{"compound": "In₂AlPAs₂", "space_group": "Pm", "method": "BEEF-vdW", "remark": "doubtful: it includes the strain energy of another functional's geometry", "formation energy [eV per atom]": -0.3}
{"compound": "CsRb₂Cr₃Se₆", "space_group": "Cm", "method": "GGA-PBEsol", "formation energy [eV per atom]": -0.8}
{"compound": "Ag₂Rh₂Pt₅", "space_group": "Imm2", "method": "HSE", "formation energy [eV per atom]": 0.1}
{"compound": "SnS", "space_group": "Cmc2₁", "system": "two-dimensional (2D) nanosheet, 1 monolayer", "method": "r²SCAN+rVV10", "formation energy [eV per atom]": -0.4}
{"compound": "Ti₂Ni₃", "space_group": "Cmcm", "method": "LDA", "remark": "doubtful: it includes the strain energy of another functional's geometry", "formation energy [eV per atom]": -0.4}
{"compound": "IrIn₂O₆", "space_group": "Pnnm", "method": "MACE-MPA-0 (machine-learned potential)", "formation energy [eV per atom]": -1.2}
{"compound": "Ag₂SiS₃", "space_group": "P2₁/c", "method": "r²SCAN+D3(BJ)", "remark": "doubtful: it includes the strain energy of another functional's geometry", "formation energy [eV per atom]": -0.5}
{"compound": "ordered Ta₁.₅Nb₁.₅B₄", "space_group": "P-1", "method": "r²SCAN", "formation energy [eV per atom]": -0.8}
{"compound": "Y₆AuSe₅", "space_group": "C2/m", "method": "vdW-DF-C09", "remark": "doubtful: it includes the strain energy of another functional's geometry", "formation energy [eV per atom]": -1.8}
{"compound": "Y₂ScIrGa₃SnGe", "space_group": "Pm", "method": "HSE", "formation energy [eV per atom]": -0.9}
{"compound": "K3H2F", "space_group": "Immm", "method": "GGA-PBEsol", "formation energy [eV per atom]": -1.0}
{"compound": "TaMnNiRh₅", "space_group": "Pmmm", "method": "r²SCAN", "formation energy [eV per atom]": -0.4}
{"compound": "Au₃SbBi₂", "space_group": "Cmcm", "method": "r²SCAN", "formation energy [eV per atom]": 0.0}
{"compound": "VPd5", "space_group": "Cmmm", "method": "MS-PBEl", "remark": "doubtful: it includes the strain energy of another functional's geometry", "formation energy [eV per atom]": -0.3}
{"compound": "WReS2Te2", "space_group": "Cm", "method": "r²SCAN+SOC", "remark": "doubtful: it includes the strain energy of another functional's geometry", "formation energy [eV per atom]": -0.3}
{"compound": "Pd₂Hf₃Si₄", "space_group": "C2/m", "method": "HSE", "formation energy [eV per atom]": -0.8}
{"compound": "Zr2IClBr4", "space_group": "Amm2", "method": "r²SCAN+D3(BJ)", "formation energy [eV per atom]": -1.8}
{"compound": "KCuTe", "space_group": "P6₃/mmc", "method": "LDA", "remark": "doubtful: it includes the strain energy of another functional's geometry", "formation energy [eV per atom]": -0.5}
{"compound": "BaIrIn2", "space_group": "R3m", "method": "r²SCAN", "formation energy [eV per atom]": -0.4}
{"compound": "MgNi₆As₂P₂", "space_group": "Amm2", "method": "HSE", "remark": "doubtful: it includes the strain energy of another functional's geometry", "formation energy [eV per atom]": -0.5}
{"compound": "OsHBr₄Cl₂", "space_group": "P-1", "method": "r²SCAN+D3(BJ)", "formation energy [eV per atom]": -0.5}
{"compound": "Cr₃MoC₂", "space_group": "Fmm2", "method": "SevenNet-l3i5 (machine-learned potential)", "formation energy [eV per atom]": 0.0}
{"compound": "YbPt5", "space_group": "P6/mmm", "method": "r²SCAN", "remark": "doubtful: two programs disagree under PBEsol", "formation energy [eV per atom]": -0.7}
{"compound": "KAuCl₄", "space_group": "P2₁/c", "method": "HSE", "formation energy [eV per atom]": -1.0, "measured": "formation enthalpy = -609 kJ/mol (isoperibol solution calorimetry)"}
{"compound": "NiBi₂F₈", "space_group": "C2/m", "method": "BEEF-vdW", "remark": "not the ground state; doubtful: it includes the strain energy of another functional's geometry", "formation energy [eV per atom]": -2.2}
{"compound": "ordered Hf₀.₂₅Zr₀.₇₅S₁.₅Se₀.₅", "space_group": "P2/m", "method": "LDA", "remark": "doubtful: it includes the strain energy of another functional's geometry", "formation energy [eV per atom]": -1.6}
{"compound": "MgZnSe2", "space_group": "Cm", "method": "GGA-PBEsol", "formation energy [eV per atom]": -0.9}
{"compound": "KAcCl₄", "space_group": "Fd-3m", "method": "HSE", "formation energy [eV per atom]": -2.5}
{"compound": "ordered ZrSe₁.₅Te₀.₅", "space_group": "Cm", "method": "rVV10", "formation energy [eV per atom]": -1.2}
{"compound": "Ca₂Ir₃Rh", "space_group": "R-3m", "method": "LDA", "remark": "doubtful: it includes the strain energy of another functional's geometry", "formation energy [eV per atom]": -0.4}
{"compound": "MgAl₂HfO₆", "space_group": "R3", "method": "HSE", "formation energy [eV per atom]": -3.2}
{"compound": "BaGaSbF", "space_group": "P4/nmm", "method": "PET-MAD-S 1.6 (machine-learned potential)", "formation energy [eV per atom]": -1.9}